Calculated properties

PET-MAD-S 1.6 (machine-learned potential) predicts that vacancy-ordered double perovskite Cs2WCl6 [Fm-3m] has a volume per atom of 29.8 Å3/atom. As measured, it has a volume of 29.87 Å³/atom (293 K, diffraction).

DFT-r2SCAN predicts that cubic CaB6 [Pm-3m] has a polycrystalline longitudinal sound velocity of 10.62 km s⁻¹, a shear sound speed (polycrystalline) of 6.115 km s⁻¹ and a Debye temperature from elastic wave velocities of 934.9 K. In the lab, it shows a Debye temperature of 1085 K.

DFT-r2SCAN predicts that trigonal CaMg2Bi2 [P-3m1] (uniaxial [1-100] strain of +0.5%) (remark: without LO-TO splitting) has a highest Γ-point phonon frequency of 240 cm-1.

MACE-MPA-0 (machine-learned potential) gives orthorhombic PdPtS2 [Pmmm] (Pmmm ordering, 33% unlike pairs) a heat of formation of -0.43 eV per atom.

DFT-PBEsol predicts that w-AlN (pressurized to 5 GPa) has a volumetric change of -2.343 %.

MACE-MPA-0 (machine-learned potential) predicts that trigonal Li3Ag3PAs [P3m1] has a volume per atom of 17.2 Å3/atom.

vdW-DF-cx predicts that a sheet of PbFI has an E_vac − E_VBM of 6.51 eV.

SCAN gives monoclinic SiHfCN [Cm] (remark: doubtful) an average DOS within approximately ±0.2 eV of the Fermi level of 0.107 states/eV per atom.

DFT-PBE gives rhombohedral ScAlO3 [R3c] a static dielectric constant κ of 16.2.

DFT-PBE gives cubic Nb3Fe20B6 [Fm-3m] a lattice parameter a of 10.70 Å.

r2SCAN+D3(BJ) gives hexagonal ordered Sn0.5Ge0.5 [P63/mmc] (remark: doubtful: it includes the strain energy of another functional's geometry) an energy relative to the P3m1 phase of 176.8 meV/atom.

DFT-PBEsol gives antiperovskite Ca3SnO a volume per atom of 21.8 Å3/atom. In experiments on it, the volume is 22.59 Å³/atom (diffraction).

PET-OMat-S (machine-learned potential) gives SnTiReTe6 [Cm] a heat of formation of -0.24 eV per atom.

PBE+D3(BJ) gives rhombohedral Ca2N [R-3m] a volume per atom of 23.0 Å3/atom. In the lab, it shows a volume of 24.02 Å³/atom (298 K, diffraction).

DFT-PBEsol gives cubic LaCaAlTiO6 [F-43m] a B_0 of 198 GPa.

DFT-r2SCAN gives AuCu3-type YTl3 an average DOS within approximately ±0.2 eV of the Fermi level of 0.463 states/eV per atom.